Mg2La2Sb2O (space group I4/mmm); MACE-MPA-0 (machine-learned potential); bulk modulus: 60 GPa
V2InGe (space group P4/mmm); PET-OMat-S (machine-learned potential); bulk modulus: 98 GPa
Kr (space group P63/mmc); DFT-LDA; bulk modulus: 7 GPa [experiment: Kr (solid, Fm-3m): bulk modulus 3.45 GPa (0 K, zero-temperature value)]
V2Al (space group I4/mmm); r²SCAN; bulk modulus: 161 GPa
In4GaP4Bi (space group R3m); SevenNet-0 (machine-learned potential); bulk modulus: 50 GPa
MoB (space group I41/amd); PET-OMat-S (machine-learned potential); bulk modulus: 295 GPa [experiment: bulk modulus 311 GPa (powder, angle-dispersive X-ray diffraction in a diamond anvil cell)]
HfZr2SnTe8 (space group P2/m); r²SCAN+D3(BJ); bulk modulus: 27 GPa
LiBiO3 (space group R3c); MACE-MPA-0 (machine-learned potential); bulk modulus: 80 GPa
ScCu4Cd (space group F-43m); GGA-PBEsol; bulk modulus: 130 GPa
Sc2PAlO6 (space group R3); SevenNet-l3i5 (machine-learned potential); bulk modulus: 113 GPa
GaAl4N2As3 (space group I-4m2), lattice parameters set to InAl4N2As3 values; r²SCAN; bulk modulus: 87 GPa
IrMn2Al3 (space group P4/mmm); SevenNet-0 (machine-learned potential); bulk modulus: 95 GPa
Ge7Si2C3 (space group P3m1); PET-OMAD-S (machine-learned potential); bulk modulus: 100 GPa
NaBa2O6Br (space group Fm-3m); GGA-PBEsol; bulk modulus: 90 GPa
SrMnSO6 (space group P312); r²SCAN; bulk modulus: 132 GPa
ordered GaSb0.5P0.5 (space group Pmc21), lattice parameters set to Ga2AsP values; GAM; bulk modulus: 93 GPa
Ag3BrI2 (space group Imm2); r²SCAN; bulk modulus: 30 GPa
TaW3C2N2 (space group Cm); PET-MAD-S 1.6 (machine-learned potential); bulk modulus: 298 GPa
NbTiN (space group P4/nmm); r²SCAN; bulk modulus: 210 GPa
YRh2GaPb (space group P4/nmm); MACE-MPA-0 (machine-learned potential); bulk modulus: 100 GPa
ZrAu3S4 (space group P-43m); PET-OMat-S (machine-learned potential); bulk modulus: 33 GPa
In2SnSTe2 (space group P3m1); r²SCAN; bulk modulus: 31 GPa
Sc3CoCd (space group P63/mmc); MACE-MPA-0 (machine-learned potential); bulk modulus: 46 GPa
Na2InBS4 (space group I-4); PET-OMAD-S (machine-learned potential); bulk modulus: 40 GPa
Cu2CdTiSeS3 (space group P1); SevenNet-l3i5 (machine-learned potential); bulk modulus: 58 GPa
Mn2IrCo2PtAl2 (space group Imma); SevenNet-l3i5 (machine-learned potential); bulk modulus: 193 GPa
BaAuLiGe2 (space group I-4m2); SevenNet-0 (machine-learned potential); bulk modulus: 46 GPa
Hf5CrN6 (space group C2/m); SevenNet-0 (machine-learned potential) (remark: not the ground state); bulk modulus: 219 GPa
Ti3In (space group P4/mmm); HISS (remark: doubtful: the cell is unstable against strain in DFT); bulk modulus: 127 GPa
ordered Al0.5Ga0.5N (space group P3m1); PET-OMat-S+D3(BJ) (machine-learned potential); bulk modulus: 190 GPa
FeB2 (space group P6/mmm); GGA-PBEsol; bulk modulus: 308 GPa
ScIr2Al (space group Fm-3m); optB86b-vdW; bulk modulus: 206 GPa